Calculated properties

compound  symmetry  case  experiment  functional  remark  result
Li₃HF₂  #71  -  -  DFT (PBEsol)  -  static εr 10
In₄PAsN₂  #111  -  -  r2SCAN meta-GGA  without LO-TO splitting  highest optical phonon frequency at Γ 447 1/cm
SnCuCa₂N  #123  -  -  MACE-MPA-0 (machine-learned potential)  -  lowest optical phonon frequency at Γ (imaginary shown as negative) -45.82 1/cm
IrLiO₂  #164  -  -  DFT (PBEsol)  without LO-TO splitting  highest optical phonon frequency at Γ 528 1/cm
InB₄PAs₄  #82  -  -  PET-OMAD-S (machine-learned potential)  -  stiffness matrix element C44 100.5 GPa; highest phonon frequency at q = 0 for the cell used in the calculation 675.2 1/cm; Poisson's ratio (Hill) 0.216; empirically estimated Vickers hardness 12.28 GPa; vL (polycrystal) 6.506 km/s; polycrystalline shear wave velocity 3.914 km/s
CuCa₂N₂  #12  -  -  B1WC  -  computed Eg 1.3 eV
Mg2HgZnTe3Se  Pm  -  -  DFT-LDA  doubtful  static εr 11
NaBrF₂  #194  at 4 GPa  -  GW (G0W0 from r2SCAN)  -  computed Eg 5.2 eV
NaRb₂AsCl₆  #225  -  -  GW (G0W0 from HSE06)  -  computed lowest direct bandgap 5.497 eV; median of the optical transition energies 10.90 eV
ordered In₀.₅Al₀.₅P  #12  -  -  HISS  -  atomic volume 18 Å^3/atom
WC-type NbN  #187  -3% uniaxial strain along [11-20]  unstrained NbN (P-6m2): volume = 10.44 Å³/atom (diffraction)  PET-OMat-S (machine-learned potential)  -  atomic volume 11 Å^3/atom
AuCa₂O₂Br  #166  -4.5% biaxial strain in the (0001) plane  -  DFT (PBEsol)  -  computed lowest direct bandgap 2.835 eV
SnMo₃S₆Se₂  #156  -  -  r2SCAN+D3(BJ)  -  lowest optical phonon frequency at Γ (imaginary shown as negative) 16.49 1/cm
Au₃Na₂KSbP  #160  -  -  DFT (PBEsol)  -  E_f -0.4 eV atom⁻¹
RhRbTe₂  #160  -  -  PET-MAD-S 1.6+D3(BJ) (machine-learned potential)  -  lowest optical phonon frequency at Γ (imaginary shown as negative) 72.96 1/cm
Ag₂K  #74  -  -  PET-OMAD-S (machine-learned potential)  -  VRH shear modulus G 11.38 GPa; modulus of elasticity (Hill average) 30.47 GPa; Poisson's ratio (Hill) 0.339; vL (polycrystal) 2.910 km/s; polycrystalline shear wave velocity 1.438 km/s; Debye temperature derived from elastic moduli 163.0 K
SnInLiTe₃Se  #1  -  -  r2SCAN meta-GGA  without LO-TO splitting  highest optical phonon frequency at Γ 312 1/cm
InSc₂YN₄  #99  +2.25% biaxial strain in the (001) plane, other dimensions held  -  HSE06 hybrid DFT  -  computed lowest direct bandgap 1.498 eV
In₂AlCo₄Ge  #47  +4.5% biaxial strain in the (001) plane  -  r2SCAN meta-GGA  -  DOS near EF (about ±0.2 eV) 0.498 states/eV per atom; spin polarization ratio near the Fermi energy -16.16 %; maximum local spin moment 1.026 μ_B; strain energy per atom 40.21 meV/atom; direction-averaged in-plane stress σip (positive for tension) 9.512 GPa
Rh₂TiY  #123  -  -  DFT (PBEsol)  -  lowest optical phonon frequency at Γ (imaginary shown as negative) 100.9 1/cm; phonon-induced electrical resistivity parallel to the basal plane at 300 K 31.82 μΩ cm; c-axis electron-phonon resistivity at 300 K 36.90 μΩ cm; λe-ph 0.541; electron MFP at 300 K 4.221 nm
ordered Mg₀.₅Cd₀.₅Pd  #225  -  -  DFT (PBEsol)  -  DOS near EF (about ±0.2 eV) 0.414 states/eV per atom; mean carrier speed at the Fermi energy 7.921 10⁵ m/s; Drude ħω_p (rms average over x, y and z) 7.212 eV; direction-averaged resistivity scaling figure of merit (ρ0λ) 8.716 10⁻¹⁶ Ω m²
Rb₂SCl₆  #225  +1% uniaxial strain along [111]  -  r2SCAN+D4  without LO-TO splitting  highest optical phonon frequency at Γ 344 1/cm
InScMgSi  #47  on the lattice of MgScInAl  -  HSE06 hybrid DFT  -  DOS near EF (about ±0.2 eV) 0.381 states/eV per atom; mean carrier speed at the Fermi energy 7.011 10⁵ m/s
ordered V₅In₀.₅Ga₀.₅  #12  -  -  DFT (PBEsol)  -  atomic volume 14 Å^3/atom